We ran GGA-PBEsol on NbPtPd4 (space group Cmmm) and found that its theoretical bandgap energy is 0.00 eV.

We ran HISS on Pd2Au2Al (space group I4/mmm) and found that its theoretical bandgap energy is 0.00 eV.

When the (101̄0) BaPd₂Ga surface (space group P6₃/mmc, No. 194) (7.6 Å thick film) is calculated with HSEsol, the theoretical bandgap energy is 0.00 eV.

When Cu₂CdSiSe₂Te₂ (space group P1, No. 1) is calculated with AM05, the theoretical bandgap energy is 0.36 eV.

In experiments on NbReS4 (alloy, P-6m2), the optical gap is 1.03 eV (1 layer, FTIR absorption onset). We ran HSEsol on NbReS4 (space group P-1) (remark: doubtful) and found that its theoretical bandgap energy is 0.24 eV.

We ran HSE06 hybrid DFT on a slab cut parallel to the (110) plane of TaNbWMo (around 9 angstroms thick, outermost molybdenum swapped out for ruthenium) and found that its theoretical bandgap energy is 0.00 eV.

We ran MS-B86bl on a (110) film of Zr2NbIn (about 12 Å thick, with Pb for the outermost In) and found that its theoretical bandgap energy is 0.00 eV.

We ran DFT-LDA on Mg4GaSn5 (space group P4/mmm) and found that its theoretical bandgap energy is 0.00 eV.

When SrCaSi₂N₂ (space group P2₁/m, No. 11) is calculated with r2SCAN meta-GGA, the theoretical bandgap energy is 0.00 eV.

We ran HSE06@PBE on the (100) matlockite-type BaFI surface (space group P4/nmm, No. 129) (6.9 Å thick film) and found that its theoretical bandgap energy is 4.08 eV.

When the (101̄1) Ag₂CuAl₂ surface (space group R3̄m, No. 166) (7.4 Å thick film) is calculated with GGA-PBEsol, the theoretical bandgap energy is 0.00 eV.

When Mg₃ScAlSiO₈ (space group Cm, No. 8) is calculated with HSE06 hybrid DFT, the theoretical bandgap energy is 5.02 eV.

When the (001) surface plane of magnesium tetraboride (MgB₄) (space group Pnma, No. 62) (3.7 Å thick film) is calculated with r2SCAN meta-GGA, the theoretical bandgap energy is 0.00 eV.

We ran HSE06 hybrid DFT on the (010) MgCdZnS₃ surface (space group Imm2, No. 44) (7.9 Å thick film) and found that its theoretical bandgap energy is 3.29 eV.

Experimentally, Sr2SnO4 (Cmce) has an optical gap of 4.6 eV (roughly, at an unstated temperature, by optical absorption). When Ruddlesden-Popper strontium orthostannate (space group I4/mmm, No. 139) is calculated with WC, the theoretical bandgap energy is 2.69 eV.

When the (010) surface of La2NiAu2 (space group C2/m) (8.0 Å film) is calculated with GGA-PBEsol, the theoretical bandgap energy is 0.00 eV.

When HfZrBi (space group Pnma, No. 62) is calculated with r2SCAN+SOC, the theoretical bandgap energy is 0.00 eV.

We ran r2SCAN meta-GGA on the (112̄0) CsLaTe₂ surface (space group R3̄m, No. 166) (9.4 Å thick film) and found that its theoretical bandgap energy is 2.05 eV.

When the (0001) CrPd₃Cu₃ surface (space group P6₃/m, No. 176) (8.8 Å thick film) is calculated with GGA-PBEsol (remark: not the ground state), the theoretical bandgap energy is 0.00 eV.

We ran HSE06 hybrid DFT on a freestanding sheet of YGaI₄ (space group C2/m, No. 12) (3-layer slab) and found that its theoretical bandgap energy is 1.92 eV.

When Sr4Se3 (space group C2/m) is calculated with HSE06 hybrid DFT, the theoretical bandgap energy is 0.00 eV.

We ran GGA-PBEsol on the (010) surface of IrIn (space group C2/m) (8.9 Å film) and found that its theoretical bandgap energy is 0.00 eV.

When the (010) surface of FeIr3Zn2 (space group Cmmm) (6.3 Å film) is calculated with PBEsol+DMFT, the theoretical bandgap energy is 0.00 eV.

When Cd₂Zn₄S₂Te₃Se (space group C2, No. 5) is calculated with HSE06 hybrid DFT, the theoretical bandgap energy is 0.62 eV.